Simulation summary

We ran GW (G0W0@LDA) on tetragonal TiO$_{2}$ in P4$_{2}$/nmc (constrained to the HfO$_{2}$ lattice) and found that its calculated smallest direct gap is 3.289 eV. As measured, unstrained TiO2 (anatase, I41/amd) has a smallest direct gap of 3.98 eV (experiment quoted from earlier work).
When BaAl2ZrO6 in Imm2 is calculated with DFT (LDA), the calculated smallest direct gap is 3.199 eV.
When monoclinic SbGaAlN$_{3}$ in Cc is calculated with DFT (LDA), the calculated smallest direct gap is 1.776 eV.
When MgGe2TeO6 in Fm-3m is calculated with DFT-HSE06, the calculated smallest direct gap is 3.336 eV.
We ran DFT-r2SCAN on rhombohedral ZnPbSeTe in R3m and found that its calculated smallest direct gap is 1.353 eV.
When monoclinic Sn$_{5}$CdO$_{6}$ in Cm ([100] axis strained uniaxially by +0.75%) is calculated with HSE06+D3(BJ), the calculated smallest direct gap is 1.900 eV.
We ran PBEsol0 on 2H-GaAs (+2.4% (0001) biaxial strain) and found that its calculated smallest direct gap is 1.366 eV. As measured, unstrained GaAs (F-43m) has a band gap of 1.42 eV (300 K).
We ran GW (G0W0@PBEsol) on Cu2InGaO4 in P2/m and found that its calculated smallest direct gap is 1.757 eV.
We ran B3LYP on cubic InAuCs$_{2}$Br$_{6}$ in Fm$\bar{3}$m (remark: doubtful: the k-mesh, or the interpolation on it, may be too coarse) and found that its calculated smallest direct gap is 0.630 eV.
We ran HSE06@PBE on tetragonal PbZrSr$_{2}$O$_{6}$ in P4/mmm (constrained to the Ba$_{2}$ZrPbO$_{6}$ lattice) and found that its calculated smallest direct gap is 2.977 eV.
We ran rSCAN on tetragonal Sn$_{2}$CO$_{2}$ in I$\bar{4}$m2 (under an applied pressure of 1.5 GPa) and found that its calculated smallest direct gap is 0.697 eV.
When monoclinic RuO$_{4}$ in C2/c (-1.5% (100) biaxial strain) is calculated with HSEsol, the calculated smallest direct gap is 3.520 eV.
We ran HSE06@PBE on rhombohedral Sn$_{2}$Zn$_{4}$SiGeO$_{12}$ in R3 (under an applied pressure of 2.5 GPa) and found that its calculated smallest direct gap is 3.414 eV.
When tetragonal AlInSc$_{2}$N$_{4}$ in I$\bar{4}$m2 is calculated with GW (G0W0@PBEsol), the calculated smallest direct gap is 2.804 eV.
When trigonal TiHf$_{2}$O$_{6}$ in P$\bar{3}$m1 is calculated with PBE0, the calculated smallest direct gap is 4.394 eV.
We ran PBE+D3(BJ) on monoclinic Ga$_{3}$InO$_{6}$ in Cm (under an applied pressure of 6 GPa) and found that its calculated smallest direct gap is 1.991 eV. Measurements on In0.5Ga1.5O3 (alloy, monoclinic beta-Ga2O3 type (dominant), C2/m) find a band gap of 4.55 eV (film).
We ran DFT-HSE06 on YScInN3 in I4mm (-3% biaxial strain in the (100) plane) and found that its calculated smallest direct gap is 1.576 eV.
We ran DFT-PBEsol on In2Ga3P5 in C2 and found that its calculated smallest direct gap is 0.951 eV. Experimentally, Ga0.6In0.4P (alloy, F-43m) has a band gap of 1.85 eV (approximate; 30-35 nm film made by In ion implantation of GaP(111) and annealing).
We ran HSE06@PBE on trigonal AlBaSiH in P3m1 (+3% biaxial strain parallel to (10$\bar{1}$0), zero out-of-plane strain) and found that its calculated smallest direct gap is 1.577 eV.
When rhombohedral AlBiO$_{3}$ in R$\bar{3}$c is calculated with DFT-HSE06, the calculated smallest direct gap is 3.666 eV.
When monoclinic ZnCd$_{3}$Se$_{4}$ in Cm is calculated with HSE06@PBE, the calculated smallest direct gap is 1.582 eV.
We ran GFN1-xTB (tight binding) on trigonal B$_{2}$NP in P3m1 ([0001] axis strained uniaxially by +2%) and found that its calculated smallest direct gap is 1.090 eV.
When orthorhombic Cr$_{4}$BiLiO$_{8}$ in Imm2 is calculated with DFT-PBE, the calculated smallest direct gap is 1.391 eV.
We ran B3LYP on rhombohedral GeBi$_{2}$Te$_{4}$ in R$\bar{3}$m and found that its calculated smallest direct gap is 1.347 eV. When it is measured, the band gap is 0.2 eV.
We ran optB86b-vdW on orthorhombic GaMg$_{2}$AgSe$_{4}$ in Pmn2$_{1}$ (+1.2% (010) biaxial strain) and found that its calculated smallest direct gap is 1.398 eV.
We ran vdW-DF-cx on HfZr3O8 in Amm2 (-2% biaxial strain in the (001) plane) and found that its calculated smallest direct gap is 4.361 eV.
We ran HSE06@PBE on GeSi7 in Pmm2 (at 4 GPa) and found that its calculated smallest direct gap is 1.143 eV.
When monoclinic PtHfS$_{4}$ in P2/m ([001] axis strained uniaxially by -0.8%) is calculated with PBE+D3(BJ), the calculated smallest direct gap is 0.890 eV.
We ran RPBE on tetragonal Ba$_{8}$Sb$_{4}$OH$_{2}$ in I4/mmm (-1.2% (001) biaxial strain) and found that its calculated smallest direct gap is 0.819 eV.
We ran GW (G0W0@PBE) on monoclinic Sn$_{2}$SiGeO$_{8}$ in Pm and found that its calculated smallest direct gap is 2.849 eV.
When monoclinic InBN$_{2}$ in C2/m is calculated with DFT-HSE06, the calculated smallest direct gap is 1.034 eV.
We ran GW (G0W0@PBE) on tetragonal HfSiO$_{4}$ in P$\bar{4}$m2 and found that its calculated smallest direct gap is 3.901 eV.